Computed values

hexagonal TaW₂N₃ (P-62c), -1.2% isotropic strain within the (0001) plane / DFT (PBEsol) / cell volume per atom 10.1 A^3/atom
tetragonal SbO₂ (P4₂/mnm) / LAK / average DOS within approximately ±0.2 eV of the Fermi level 0.301 states/eV per atom / energy relative to the C2/c phase 321.0 meV atom⁻¹
rhombohedral GaAlAsSb (R3m) / PBE+D3(BJ) / shear modulus (VRH average) 32.81 GPa / Hill-averaged Young's modulus 82.65 GPa / C11 104.8 GPa / C12 34.76 GPa / C13 28.88 GPa / C33 121.0 GPa
rhombohedral Cs₄TiGeCl₁₂ (R-3m), external pressure of 8 GPa / DFT (PBE) (remark: doubtful) / harmonic average of the effective mass of holes over crystal directions 1.214 m₀
WReSe₄, 2D sheet, +3.6% in-plane biaxial strain / DFT (LDA) / average DOS within approximately ±0.2 eV of the Fermi level 0.398 states/eV per atom
wurtzite AlP, ε_[11-20] = +1%, uniaxial / hybrid DFT (HSE06) / computed band gap E_g 2.52 eV [experiment: unstrained AlP (phase not stated): band gap 2.5 eV (rounded value)]
Mg3Co5O8 (Pm) / DFT (PBEsol) (remark: not the ground state) / computed band gap E_g 0.00 eV
layered perovskite Sr₂MoO₄ (I4/mmm), +3% isotropic strain within the (001) plane / DFT (PBEsol) / a-axis lattice constant 3.995 Å / unit-cell parameter c 12.55 Å / mass per unit volume 5.559 g/cm3 / mean NN distance 2.126 Å / min. Mo–1NN distance 1.998 Å / longest center-to-vertex distance in the Mo coordination polyhedron 2.053 Å [experiment: unstrained Sr2MoO4 (K2NiF4 type, tetragonal, I4/mmm): a = 3.917, c = 12.859 Å (powder X-ray diffraction)]
hexagonal CdSc₂PbO₆ (P-6m2) / MACE-MPA-0 (machine-learned potential) / formation enthalpy -2.10 eV per atom
trigonal MgZnO₂ (P3m1), ε_[0001] = -2%, uniaxial / SevenNet-l3i5 (machine-learned potential) / strain energy 1.614 meV atom⁻¹ / uniaxial stress (tension positive) -1.997 GPa
Pd (Fm-3m) / DFT (PBEsol) / average DOS within approximately ±0.2 eV of the Fermi level 2.125 states/eV per atom / mean Fermi speed 2.948 10⁵ m/s / shear modulus (VRH average) 50.89 GPa / Hill-averaged Young's modulus 141.0 GPa / C11 243.7 GPa / C12 185.7 GPa [experiment: shear modulus 44 GPa (ultrasonic pulse-echo overlap), Young's modulus 123 GPa (polycrystal, 293 K), C11 227.1 GPa (single crystal, 300 K), C12 176.1 GPa (0 K, adiabatic)]
tetragonal PbAlS₂F (P4/mmm) / PBE+D3 (remark: doubtful; without LO-TO splitting) / highest optical phonon frequency at Γ 405 cm-1